PET-OMat-S (machine-learned potential) predicts that tetragonal Rb2TiBrCl5 [I4mm] has a ΔE_f of -1.94 eV/atom. PET-OMat-S (machine-learned potential) predicts that substitutional Zn on the Bi site (site 2 of 2) in rhombohedral Ge2Bi2Te5 [R3m] (sublattice concentration 1/8) (remark: doubtful: it includes the strain energy of another functional's geometry) has an energy of substitution of -0.35 eV. PBEsol predicts that substitutional Cd on the Cu site in rhombohedral Sr2CuO2At [R-3m] (sublattice concentration 1/4) has a total magnetic moment per cell of 0.924 Bohr magnetons and a maximum spin magnetic moment on a single atom of 0.144 Bohr magnetons. PET-OMAD-S (machine-learned potential) predicts that tetragonal Sc4Ti4Si3Ge [I4mm] has a ΔE_f of -0.75 eV/atom. r2SCAN0 predicts that β-V2O5 [P21/m] has a calculated maximum bandgap in the neighbourhood of the Fermi energy of 3.902 eV and a calculated energy separation between the highest filled and lowest empty states of 3.902 eV. In experiments on V2O5 (Pmmn), the band gap is 2.2 eV (indirect). TM predicts that the orthorhombic GaAlNAs(110) surface [P2221] (d_slab = 7.1 Å) (remark: doubtful: it includes the strain energy of another functional's geometry) has a surface formation energy of 0.44 J m-2. optB88-vdW predicts that the orthorhombic NiMoO4(110) surface [Cmcm] (d_slab = 9.4 Å) (remark: doubtful) has an ionisation energy of 5.22 eV. r²SCAN gives monoclinic Bi2S3O12 [C2/c] a length of lattice vector a of 17.42 Å, a cell length b of 6.808 Å, a unit cell dimension c of 8.348 Å and a cell angle beta (conventional cell) of 101.5 deg. Measurements on it find a = 17.338, b = 6.778, c = 8.31 Å (X-ray powder diffraction, on the paper's own axes). PBEsol+D3 gives the (010) surface of In5P2As2Sb [Cm] (4.3 Å film) an ionisation energy of 5.10 eV. PBEsol gives a (110) surface slab of NbAu2Ag (approximately 8 Å thick, with Li on the outermost Ag sites) an E_vac − E_F of 4.27 eV. HSE06 gives a neutral Zn vacancy defect in rhombohedral Sc4IrPt2Zn [R-3m] (supercell size: 32 atoms) a D(E) averaged from about 0.4 eV below to about 0.4 eV above E_F of 0.350 states/eV per atom. vdW-DF3-opt1 gives SrTl3 [Pm-3m] a calculated band gap of 0.00 eV. HSE06 predicts that substitutional Cd in cubic Cu [Fm-3m] (sublattice concentration 1/27) (remark: doubtful) has a D(E) averaged from about 0.4 eV below to about 0.4 eV above E_F of 0.182 states/eV per atom. HSEsol gives the orthorhombic ScSbTe(001) surface [Pnma] (d_slab = 14.5 Å) a calculated band gap of 0.57 eV. rVV10 gives a neutral Se vacancy defect (site 2 of 4) in monoclinic HfSnPt2Se8 [C2/m] (supercell size: 24 atoms) a D(E) averaged from about 0.4 eV below to about 0.4 eV above E_F of 0.262 states/eV per atom. LDA predicts that neutral H at an interstitial site in trigonal MnNiCl6 [P-31m] (pure-element reservoirs, 24-atom supercell) (remark: doubtful: it includes the strain energy of another functional's geometry) has a formation energy of -0.14 eV. HSE06 gives the orthorhombic YTaN2O(110) surface [Pmc21] (d_slab = 6.3 Å) a calculated min. direct gap of 3.295 eV. As measured, bulk YTaN2O (alloy, Pnma) has a band gap of 2.1 eV (diffuse reflectance). r2SCAN+SOC gives tetragonal Hf2MoSi2 [P4/mbm] a cell volume per atom of 16.6 A^3/atom. r²SCAN predicts that the monoclinic Zr3C2O(010) surface [C2/m] (d_slab = 14.7 Å) has an E_vac − E_F of 2.56 eV. HSE06+D3(BJ) predicts that monoclinic ZrSSe [Pm] has a calculated maximum bandgap in the neighbourhood of the Fermi energy of 0.873 eV and a calculated energy separation between the highest filled and lowest empty states of 0.873 eV. Experiment gives ZrSSe (P-3m1) a band gap of 1.46 eV (single crystal, n-type, approximate). SCAN+rVV10 gives hexagonal Ta2MoN3 [P-6m2] a D(E) averaged from about 0.2 eV below to about 0.2 eV above E_F of 0.376 states/eV per atom. HSE06 predicts that a neutral Te vacancy defect in monoclinic Ag2HgSnS3Te [Cm] (supercell size: 32 atoms) has an average outward breathing displacement of the defect's nearest neighbours of 0.216 Å and a largest host-atom relaxation distance of 0.778 Å. LDA predicts that substitutional Ge on the Sn site in tetragonal Ca6Sn2NF [I4/mmm] (sublattice concentration 1/6) (remark: doubtful: it includes the strain energy of another functional's geometry) has an energy of substitution of 0.46 eV. HSE06 gives neutral Ag on the La site in cubic LaAg5 [F-43m] (supercell size: 24 atoms) a D(E) averaged from about 0.4 eV below to about 0.4 eV above E_F of 0.373 states/eV per atom.